Simulation summary

Formula & Space group & System & Theory & Remark & Result & experiment \\
\hline
CaPbCdO$_2$Br$_2$ & Cm & - & DFT (PBEsol) & - & lowest zone-centre optic mode frequency (negative when imaginary) 48.82 cm-1; average electronic part of the relative permittivity 4.951; directionally averaged long-wavelength refractive index 2.225 & - \\
NaCaCdInBr$_6$ & R3 & - & r2SCAN meta-GGA & - & ε$_s$ 11.3 & - \\
CsTlO2 & R-3m & - & DFT (PBEsol) & doubtful & ε$_s$ 16.9 & - \\
CsRbPb$_2$I$_6$ & Pmn2$_1$ & - & HSE06 hybrid DFT & - & calculated minimum direct energy gap 3.200 eV & - \\
Zr$_2$Nb$_2$CN & P2/m & - & r2SCAN+D3(BJ) & - & E$_{form}$ -0.97 eV/atom & - \\
B-Ta$_2$O$_5$ & C2/c & -1% equibiaxial strain in (001) & DFT (PBEsol) & - & V/N 11.8 Å³/atom & unstrained Ta2O5 (Pmmm): volume = 12.73 Å³/atom (diffraction) \\
CaLaPd & Cmcm & - & r2SCAN meta-GGA & without LO-TO splitting & highest Γ-point phonon frequency 170 cm-1 & - \\
Na$_3$H$_2$At & I4/mmm & - & r2SCAN meta-GGA & - & CBM effective mass 0.46 m_0 & - \\
In$_3$Ga$_5$Sb$_8$ & R3m & - & PET-OMAD-S (machine-learned potential) & - & lowest zone-centre optic mode frequency (negative when imaginary) 19.51 cm-1; lattice thermal conductivity at 300 K, averaged over x, y and z 8.328 W/m-K; phonon thermal conductivity perpendicular to the c-axis at 300 K 9.074 W/m-K; lattice thermal conductivity κ$_L$ along c at 300 K 6.836 W/m-K; direction-averaged lattice contribution to the thermal conductivity at 300 K with every element isotopically pure 8.403 W/m-K & - \\
TiO & P-62m & +4.5% biaxial strain in the (0001) plane & r2SCAN meta-GGA & without LO-TO splitting & highest Γ-point phonon frequency 521 cm-1 & - \\
Cd4SnSSe4 & R3m & - & r2SCAN meta-GGA & - & lowest zone-centre optic mode frequency (negative when imaginary) 40.16 cm-1 & - \\
La2Co2GeSi & P4mm & - & MACE-MPA-0 (machine-learned potential) & - & modulus of rigidity (Hill average) 32.27 GPa; VRH-averaged elastic modulus E 79.95 GPa; c$_{11}$ 127.9 GPa; c$_{12}$ 29.77 GPa; c$_{13}$ 27.95 GPa; c$_{33}$ 60.47 GPa & - \\
K4ZnSb2 & R-3m & +2% biaxial strain in the (10-10) plane, other dimensions held & HSE06 hybrid DFT & - & calculated E$_{gap}$ 1.35 eV & - \\
BeZnTe2 & P3m1 & -2.25% biaxial strain in the (0001) plane & HSE06 hybrid DFT & - & calculated minimum direct energy gap 2.800 eV & - \\
Zn$_4$SSe$_2$Te & Pmm2 & - & HSE06 hybrid DFT & - & E$_{form}$ -0.80 eV/atom & - \\
W$_2$IrPt & P4/mmm & - & MS-B86bl & - & density of states within about 0.2 eV of the Fermi energy 0.481 states/eV per atom; mean Fermi velocity ⟨v$_F$⟩ 5.685 10⁵ m/s & - \\
Zr$_3$TiBi$_2$As$_2$ & P3m1 & cell parameters taken from Zr$_3$TiBi$_2$P$_2$ & PET-OMat-S (machine-learned potential) & without LO-TO splitting & highest Γ-point phonon frequency 293 cm-1 & - \\
CoFe4 & C2/m & - & PBEsol+DMFT & - & maximum dynamically screened moment of a d shell in the paramagnetic state 0.790 μB; largest instantaneous d-shell magnetic moment 1.986 μB; quasiparticle mass enhancement 1.965 & - \\
Zr$_2$GaC & R3m & - & HISS & - & density of states within about 0.2 eV of the Fermi energy 0.218 states/eV per atom; mean Fermi velocity ⟨v$_F$⟩ 6.781 10⁵ m/s & - \\
C54 TiGe$_2$ & - & - & optB86b-vdW & - & density of states within about 0.2 eV of the Fermi energy 0.370 states/eV per atom & - \\
Ba$_2$Ni$_2$SnSbGe$_4$ & Amm2 & - & DFT (PBEsol) & - & V/N 21.5 Å³/atom & - \\
Ge$_8$SiC & Imm2 & -1.2% equibiaxial strain in (001) & HSE06 hybrid DFT & - & strain energy E$_s$ 3.127 meV/atom; direction-averaged in-plane stress σ$_{ip}$ (positive for tension) -2.100 GPa & - \\
LaCo$_2$B$_2$ & I4/mmm & -2% equibiaxial strain in (001) & r2SCAN meta-GGA & - & density of states within about 0.2 eV of the Fermi energy 0.442 states/eV per atom; orientationally averaged unscreened plasma frequency 3.939 eV; free-carrier plasma energy in the ab plane 3.719 eV; unscreened plasma frequency along c 4.347 eV; orientationally averaged ρλ figure of merit 13.73 10⁻¹⁶ Ω m²; ρλ figure of merit for basal-plane transport 15.12 10⁻¹⁶ Ω m² & - \\
ZrRh$_2$Au & P4/mmm & cell parameters taken from ZrRh$_2$Cu & HSE06 hybrid DFT & - & calculated E$_{gap}$ 0.00 eV & - \\